Computed values

h-boron nitride [P6_3/mmc], (0001)-plane biaxial strain: +2.4%
functional: r²SCAN+rVV10
lowest optical phonon at the zone centre (negative if imaginary): 58.62 cm⁻¹
mean lattice thermal conductivity at 300 K: 556.3 W/(m K)
lattice thermal conductivity across the c axis at 300 K: 828.9 W/(m K)
mean lattice thermal conductivity at 300 K with a single isotope of each element: 653.7 W/(m K)
experimental value: unstrained BN (P63/mmc): thermal conductivity 420 W/(m K) (in the basal plane, 295 K, time-domain thermoreflectance); unstrained BN (hexagonal, P63/mmc): thermal conductivity 60 W/(m K) (ceramic)

rhombohedral In3GaAlN5 [R3m], (10-10) plane strained biaxially by +3%, remaining dimensions unchanged
functional: DFT-r2SCAN
lowest optical phonon at the zone centre (negative if imaginary): 61.15 cm⁻¹

trigonal Ga2Al2P3As [P3m1], at the lattice parameters of Ga2Al2P3Sb
functional: GFN1-xTB (tight binding)
lowest optical phonon at the zone centre (negative if imaginary): 50.99 cm⁻¹

tetragonal TiNb5W2Al4 [I4mm], +3.6% shear, axes [110] and [001]
functional: DFT-r2SCAN
lowest optical phonon at the zone centre (negative if imaginary): 44.35 cm⁻¹

CuF3 [C2/m], -2.4% biaxial strain in the (001) plane
functional: PET-OMat-S+D3(BJ) (machine-learned potential)
lowest optical phonon at the zone centre (negative if imaginary): 153.1 cm⁻¹

CB4Cl6O [R3m]
functional: rVV10
lowest optical phonon at the zone centre (negative if imaginary): 32.57 cm⁻¹

tetragonal Co3Cu [I4/mmm]
functional: DFT-PBEsol
lowest optical phonon at the zone centre (negative if imaginary): 178.3 cm⁻¹

cubic TaMo7 [Im-3m]
functional: EAM (force field)
lowest optical phonon at the zone centre (negative if imaginary): 128.6 cm⁻¹